Q: What does GGA-PBEsol give for potassium selenide (Fm-3m, #225) (on the lattice of K2Te)?
A: The computed minimum vertical band gap is 1.806 eV.

Q: What does GW (G0W0 from LDA) give for potassium calcium fluoride (Pm-3m, #221)?
A: The computed minimum vertical band gap is 10.36 eV.
Experimentally, KCaF3 (Pnma) has a band gap of 10.86 eV.

Q: What does rSCAN give for α-quartz silica (P3_121, #152)?
A: The computed minimum vertical band gap is 6.539 eV.
As measured, SiO2 (P42/mnm) has an optical gap of 8.75 eV (single crystal, 290 K, optical absorption threshold).

Task: estimate the r2SCAN+D3(BJ) result for MgTe (Fm-3m).
Answer: computed minimum vertical band gap 2.905 eV
In experiments on MgTe (F-43m), the band gap is 3.6 eV.

Q: What does HSE06@PBE give for RbYS2 (R-3m) (+0.8% biaxial strain in the (0001) plane)?
A: The computed minimum vertical band gap is 4.053 eV.

Q: What does GGA-PBEsol give for w-boron nitride (P6_3mc, #186) (-0.8% biaxial strain in the (11-20) plane)?
A: The computed minimum vertical band gap is 8.229 eV.
Experimentally, BN (hexagonal (layered), P63/mmc) has a smallest direct gap of 6.42 eV (film, 300 K, photocurrent excitation spectroscopy).

Q: What does GW (G0W0 from PBE) give for zinc-blende AlAs (F-43m) (+3% uniaxial strain along [110])?
A: The computed minimum vertical band gap is 2.469 eV.
Experimentally, unstrained AlAs (F-43m) has a smallest direct gap of 3.0 eV (300 K).

Task: estimate the GGA-PBEsol result for InAl2N3 (I-4m2) (-4.5% biaxial strain in the (001) plane, other dimensions held).
Answer: computed minimum vertical band gap 2.121 eV

Q: What does r²SCAN give for lithium fluoride (+1.5% uniaxial strain along [001], other dimensions held)?
A: The computed minimum vertical band gap is 10.17 eV.
When unstrained LiF (Fm-3m) is measured, the band gap is 14.2 eV (bulk).

Q: What does GW (G0W0 from LDA) give for zinc-blende InP (F-43m)?
A: The computed minimum vertical band gap is 1.236 eV.
Measurements on it find a band gap of 1.42 eV (zincblende).

Task: estimate the HSE result for carbon (Fd-3m, #227).
Answer: computed minimum vertical band gap 7.027 eV
As measured, it has a smallest direct gap of 7.3 eV (diamond, 298 K).

Q: What does B3LYP give for LiHgN (F-43m, #216) (remark: doubtful: the k-mesh, or the interpolation on it, may be too coarse)?
A: The computed minimum vertical band gap is 0.407 eV.

Q: What does r²SCAN give for K2NaInF6 (Fm-3m, #225)?
A: The computed minimum vertical band gap is 6.391 eV.

Q: What does HSE06@PBE give for zinc-blende ZnS (F-43m) (+1.5% uniaxial strain along [001])?
A: The computed minimum vertical band gap is 3.353 eV.
In the lab, unstrained ZnS (zincblende, F-43m) shows a band gap of 3.68 eV (300 K).

Q: What does PBE0@PBE give for ordered AlP0.5Sb0.5 (P-4m2, #115) (at 4 GPa)?
A: The computed minimum vertical band gap is 1.818 eV.

Task: estimate the GGA-PBEsol result for antifluorite Rb2O (Fm-3m).
Answer: computed minimum vertical band gap 2.210 eV